Simulation summary

Compound & Symmetry & Theory & Remark & ΔH$_f$ [eV/atom] & experiment \\
\hline
LuSi & Cmcm & HSEsol & - & -0.9 & - \\
PrAlO$_3$ & R-3c & MS2 & - & -3.4 & - \\
rhombohedral B$_4$C & - & BEEF-vdW, with its ensemble's spread & - & 0.0 & formation enthalpy -72 kJ/mol, or -0.149 eV/atom \\
kesterite-type Cu$_2$ZnGeSe$_4$ & - & r²SCAN+rVV10 & - & -0.4 & - \\
cubic ZrO$_2$ & - & BEEF-vdW & - & -3.4 & ZrO2 (phase not stated): formation enthalpy -1100 kJ/mol (293 K) \\
MoF$_5$ & C2/m & r2SCAN & - & -2.7 & formation enthalpy -1387.4 kJ/mol (monoclinic, 298 K) \\
A15 Cr$_3$Ga & Pm-3n & rev-vdW-DF2 & - & 0.0 & formation enthalpy -47.2 kJ/mol (powder, 298 K, direct synthesis calorimetry) \\
brannerite-type MgV$_2$O$_6$ & - & vdW-DF3-opt2 & - & -2.6 & formation enthalpy -526.19 kcal/mol (298 K) \\
defect chalcopyrite ZnGa2S4 & I-4 & B3LYP & - & -0.9 & - \\
scheelite-type BaMoO$_4$ & I4$_1$/a & HSE06+D3 & - & -2.6 & formation enthalpy -1550 kJ/mol, or -2.67 eV/atom (scheelite, tetragonal, powder, 298.15 K, solution calorimetry) \\
YCu$_2$ & Imma & LDA & - & -0.3 & - \\
matlockite-type SrClF & P4/nmm & LAK & - & -3.7 & - \\
FePS$_3$ & C2/m & vdW-DF2 & - & -0.3 & - \\
Na$_2$ZnSn$_2$S$_6$ & Fdd2 & PBE+D3 & - & -0.7 & - \\
R-phase BiFeO$_3$ & - & rVV10 & - & -1.4 & - \\
BaYb$_2$CuO$_5$ & Pnma & HSEsol & - & -2.8 & - \\
3R-CuAlO$_2$ & - & HSEsol & - & -2.3 & - \\
TiCoSn & F-43m & PET-OMATPES (a learned potential that was trained on r²SCAN), at its own relaxed structure and not DFT's & - & -0.3 & - \\
zircon-type ZrSiO$_4$ & - & RPBE & - & -2.9 & formation enthalpy -2033.4 kJ/mol (zircon) \\
xenotime YPO$_4$ & - & r²SCAN+rVV10 & - & -3.4 & - \\
LBO (LiB$_3$O$_5$) & - & r2SCAN & - & -2.6 & formation enthalpy -2335.9 kJ/mol (orthorhombic, 298 K) \\
A15 Mo$_3$Al & - & vdW-DF-cx & - & -0.2 & - \\
corundum-type Mg$_4$Ta$_2$O$_9$ & P-3c1 & HSE06 & - & -2.9 & - \\
Al$_2$SiO$_4$(OH)$_2$ & Pnma & r²SCAN+D3 & - & -2.6 & - \\
Zn2GeO4 & R-3 & r²SCAN0 & - & -1.8 & - \\
TeI$_4$ & I4$_1$/amd & r²SCAN0 & - & -0.1 & TeI4 (phase not stated): formation enthalpy -41.1 kJ/mol (298 K) \\
Lu5In3 & P63/mcm & revPBE+D3 & - & -0.4 & - \\
Cd$_2$SiO$_4$ & Fddd & B3LYP & - & -2.0 & - \\
Laves phase RbBi$_2$ & - & r2SCAN & - & -0.4 & - \\
Cs$_2$W$_3$O$_9$(TeO$_3$) & P6$_3$ & SCAN & - & -2.2 & - \\
Tl$_2$SeO$_4$ & Pnma & revPBE & it relaxed far from the starting structure & -0.8 & formation enthalpy -151 kcal/mol (298 K) \\
PtHg & P4/mmm & r2SCAN & - & 0.0 & - \\